Calculated properties

At the a learned potential, harmonic, on a structure that the potential relaxed and DFT didn't level, ZnTiN2 (space group P3m1) shows a lowest zone-center optical phonon frequency (MLIP, imaginary shown as negative) of 79 cm-1, a highest Γ-point phonon frequency without LO-TO splitting (machine-learning potential) of 719 cm-1, a MLIP-predicted frequency of the softest cell-doubling mode (negative for an unstable mode) of 53 cm-1, a largest imaginary phonon frequency from a machine-learning potential (given as negative, 0 if none) of 0 cm-1, an upper limit of the phonon spectrum predicted by an ML potential of 765 cm-1 and a mean phonon frequency ⟨ω⟩ (MLIP) of 369 cm-1.
At the a learned potential, harmonic, on a structure that the potential relaxed and DFT didn't level, 8H-carborundum shows a lowest zone-center optical phonon frequency (MLIP, imaginary shown as negative) of 115 cm-1, a highest Γ-point phonon frequency without LO-TO splitting (machine-learning potential) of 978 cm-1, a MLIP-predicted frequency of the softest cell-doubling mode (negative for an unstable mode) of 60 cm-1, a largest imaginary phonon frequency from a machine-learning potential (given as negative, 0 if none) of 0 cm-1, an upper limit of the phonon spectrum predicted by an ML potential of 979 cm-1 and a mean phonon frequency ⟨ω⟩ (MLIP) of 609 cm-1. In the lab, SiC (3-layer polytype, F-43m) shows a highest zone-centre phonon of 795 cm⁻¹ (Raman).
At the a learned potential, harmonic, on a structure that the potential relaxed and DFT didn't level, Mo₂Si (molybdenum silicide) (space group I4/mcm, No. 140) shows a lowest zone-center optical phonon frequency (MLIP, imaginary shown as negative) of 151 cm-1, a highest Γ-point phonon frequency without LO-TO splitting (machine-learning potential) of 486 cm-1, a MLIP-predicted frequency of the softest cell-doubling mode (negative for an unstable mode) of 124 cm-1, a largest imaginary phonon frequency from a machine-learning potential (given as negative, 0 if none) of 0 cm-1, an upper limit of the phonon spectrum predicted by an ML potential of 496 cm-1 and a mean phonon frequency ⟨ω⟩ (MLIP) of 250 cm-1.
According to a learned potential, harmonic, on a structure that the potential relaxed and DFT didn't, cubic titanium disulphide (space group Fd3̄m, No. 227) has a lowest zone-center optical phonon frequency (MLIP, imaginary shown as negative) of -118 cm-1, a highest Γ-point phonon frequency without LO-TO splitting (machine-learning potential) of 396 cm-1, a MLIP-predicted frequency of the softest cell-doubling mode (negative for an unstable mode) of -82 cm-1, a largest imaginary phonon frequency from a machine-learning potential (given as negative, 0 if none) of -118 cm-1 and an upper limit of the phonon spectrum predicted by an ML potential of 399 cm-1.
According to a learned potential, harmonic, on a structure that the potential relaxed and DFT didn't, Bi7FeSb24Se48 (space group Cm) (element: Fe) has a lowest zone-center optical phonon frequency (MLIP, imaginary shown as negative) of 17 cm-1, a highest Γ-point phonon frequency without LO-TO splitting (machine-learning potential) of 250 cm-1, a MLIP-predicted frequency of the softest cell-doubling mode (negative for an unstable mode) of 9 cm-1, a largest imaginary phonon frequency from a machine-learning potential (given as negative, 0 if none) of 0 cm-1, an upper limit of the phonon spectrum predicted by an ML potential of 250 cm-1 and a mean phonon frequency ⟨ω⟩ (MLIP) of 112 cm-1.
At the a learned potential, harmonic, on a structure that the potential relaxed and DFT didn't level, johachidolite (AlB₃CaO₇) shows a lowest zone-center optical phonon frequency (MLIP, imaginary shown as negative) of 120 cm-1, a highest Γ-point phonon frequency without LO-TO splitting (machine-learning potential) of 1262 cm-1, a MLIP-predicted frequency of the softest cell-doubling mode (negative for an unstable mode) of 81 cm-1, a largest imaginary phonon frequency from a machine-learning potential (given as negative, 0 if none) of 0 cm-1, an upper limit of the phonon spectrum predicted by an ML potential of 1436 cm-1 and a mean phonon frequency ⟨ω⟩ (MLIP) of 618 cm-1.
At the a learned potential, harmonic, on a structure that the potential relaxed and DFT didn't level, ClCuO₂Sr₂ (space group R3̄m, No. 166) shows a lowest zone-center optical phonon frequency (MLIP, imaginary shown as negative) of 60 cm-1, a highest Γ-point phonon frequency without LO-TO splitting (machine-learning potential) of 645 cm-1, a MLIP-predicted frequency of the softest cell-doubling mode (negative for an unstable mode) of 34 cm-1, a largest imaginary phonon frequency from a machine-learning potential (given as negative, 0 if none) of 0 cm-1, an upper limit of the phonon spectrum predicted by an ML potential of 695 cm-1 and a mean phonon frequency ⟨ω⟩ (MLIP) of 234 cm-1.
According to a learned potential, harmonic, on a structure that the potential relaxed and DFT didn't, Ga₂GeSe (space group I4̄2d, No. 122) has a lowest zone-center optical phonon frequency (MLIP, imaginary shown as negative) of 67 cm-1, a highest Γ-point phonon frequency without LO-TO splitting (machine-learning potential) of 303 cm-1, a MLIP-predicted frequency of the softest cell-doubling mode (negative for an unstable mode) of 52 cm-1, a largest imaginary phonon frequency from a machine-learning potential (given as negative, 0 if none) of 0 cm-1, an upper limit of the phonon spectrum predicted by an ML potential of 310 cm-1 and a mean phonon frequency ⟨ω⟩ (MLIP) of 167 cm-1.
At the a learned potential, harmonic, on a structure that the potential relaxed and DFT didn't level, Mg2HgSe3 (space group Cc) shows a lowest zone-center optical phonon frequency (MLIP, imaginary shown as negative) of 31 cm-1, a highest Γ-point phonon frequency without LO-TO splitting (machine-learning potential) of 308 cm-1, a MLIP-predicted frequency of the softest cell-doubling mode (negative for an unstable mode) of 25 cm-1, a largest imaginary phonon frequency from a machine-learning potential (given as negative, 0 if none) of 0 cm-1, an upper limit of the phonon spectrum predicted by an ML potential of 332 cm-1 and a mean phonon frequency ⟨ω⟩ (MLIP) of 167 cm-1.
At the a learned potential, harmonic, on a structure that the potential relaxed and DFT didn't level, Y₇ZnIn₈Te₁₆ (yttrium zinc indium telluride) (space group R3̄m, No. 166) (element: Zn) shows a lowest zone-center optical phonon frequency (MLIP, imaginary shown as negative) of 11 cm-1, a highest Γ-point phonon frequency without LO-TO splitting (machine-learning potential) of 189 cm-1, a MLIP-predicted frequency of the softest cell-doubling mode (negative for an unstable mode) of 17 cm-1, a largest imaginary phonon frequency from a machine-learning potential (given as negative, 0 if none) of 0 cm-1, an upper limit of the phonon spectrum predicted by an ML potential of 191 cm-1 and a mean phonon frequency ⟨ω⟩ (MLIP) of 90 cm-1.